Calculated properties

## Mo$_6$Be$_2$C$_7$ (No. 160)
r²SCAN results
mean atomic volume: 10 Å^3/atom

## SrLaCrS4 (I4mm)
r2SCAN+rVV10 results
mean atomic volume: 22 Å^3/atom

## hexagonal diyttrium dioxide sulfide (No. 164)
r²SCAN results
mean atomic volume: 16 Å^3/atom

## MoTc$_3$Al$_2$B$_4$ (No. 38)
r²SCAN results
mean atomic volume: 11 Å^3/atom

## CsLuO$_2$ (No. 122)
r²SCAN results
mean atomic volume: 23 Å^3/atom

## CaP$_2$O$_6$ (calcium metaphosphate) (No. 110), treated as non-magnetic
r²SCAN results
mean atomic volume: 14 Å^3/atom
measured: CaP2O6 (Cc): volume 12.78 Å³/atom (273 K, diffraction)

## LaNi$_2$H$_6$ (No. 191)
r²SCAN results
mean atomic volume: 8 Å^3/atom

## Rb$_2$LiTlF$_6$ (No. 225)
r²SCAN results
mean atomic volume: 15 Å^3/atom